* BaH2TeO2F4 in Pmn2_1, No. 31, (100) surface plane, 16.4-Å-thick slab: DFT (r2SCAN) calculated minimum direct band gap 5.429 eV; vs expt.: bulk BaH2TeO2F4 (Pmn21): optical gap 5.9 eV
* Rb2GeCl4Br2 in I4/mmm, No. 139, neutral missing Rb atom (VRb), 36-atom cell, μi = μi(pure element): GAM (remark: doubtful: it includes the strain energy of another functional's geometry) defect formation energy 4.7 eV
* NiRuMo2 in I4/mmm, No. 139, (100) surface plane, 3.8-Å-thick slab: hybrid DFT (HSE06) calculated band gap 0.0 eV
* Ni3Pt2Co in Cm, No. 8, (010) surface plane, 6.6-Å-thick slab: DFT-PBEsol DOS near EF (about ±0.2 eV) 1.452 states/eV per atom, maximum spin magnetic moment on a single atom 2.045 μ_B
* Ru5VTa2 in Pbam, No. 55: DFT (r2SCAN) DOS near EF (about ±0.4 eV) 0.497 states/eV per atom
* RuSc6P2 in P-62m, No. 189: MACE-MPA-0 (machine-learned potential) C44 63.97 GPa, ν_VRH 0.297, polycrystalline longitudinal sound velocity 6.023 km s⁻¹, transverse elastic wave velocity in the polycrystal 3.236 km s⁻¹, θD from elastic constants 401.7 K
* Ga4Rh2IrSr in R-3m, No. 166, neutral missing Sr atom (VSr), 32-atom cell, μi = μi(pure element): DFT-PBEsol defect formation energy 3.1 eV
* La5PAs4 in Immm: DFT-PBEsol volume 28 A^3/atom